Calculated properties

PtAg3 [Pm-3m], +2.25% biaxial strain in the (001) plane, other dimensions held by DFT (PBEsol) (remark: without LO-TO splitting) => highest zone-center phonon frequency 169 cm⁻¹
GaAlO3 [No. 161] by GW (G0W0 from PBE) => computed smallest direct gap 6.245 eV [experiment: GaAlO3 (alloy, R-3c): band gap = 6.45 eV (film, XPS energy-loss onset)]
LaB6 [No. 221] by DFT-LDA => bulk modulus 185 GPa [experiment: bulk modulus = 163.2 GPa (single crystal, 300 K, from measured elastic constants, sound velocity)]
Nb2LuLaO8 [No. 5] by DFT (PBEsol) (remark: doubtful: it includes the strain energy of another functional's geometry) => formation energy -3.17 eV per atom